Simulation summary

Crystal	Space group	System	Theory	Remark	Result	measured
Cu_3 cluster on α-cristobalite SiO2(101) (2.4 OSiMe3/nm², 2.4 OH/nm²)	-	lowest-lying isomer found, unreacted with the support	rev-vdW-DF2	the same calculation in r2SCAN+rVV10 missed its lab check; an atom lies within the surface; may include a change of the surface itself	binding energy per atom relative to isolated adatoms (positive = bound) 1.16 eV; E_(N−1) + E1 − EN (adsorbed clusters and isolated adatom) 1.07 eV	-
Ni-substituting Zn at the [001] symmetric tilt Σ5 (310) grain boundary in CsCl-type NiAl	-	1 solute atom per 0.78 nm²	RPBE	not checked against measurements	lowest segregation energy, referenced to a substitutional site in bulk NiAl (negative values favour segregation) -0.62 eV	-
gaseous SiF2ClI	-	name: chlorodifluoroiodosilane	ωB97M-V without VV10//ωB97X-D3(BJ)	not checked against measurements	average static electronic dipole polarizability 10.3 Å3	-
Ga	Cmcm	-	PBEsol	the lattice has imaginary phonons at 295 K in one or more functionals	unit cell dimension a 2.7407 Å; unit-cell parameter b 7.9408 Å; lattice parameter c 3.300 Å	a = 2.9, b = 8.13, c = 3.17 Å (257 K, diffraction, on the paper's own axes)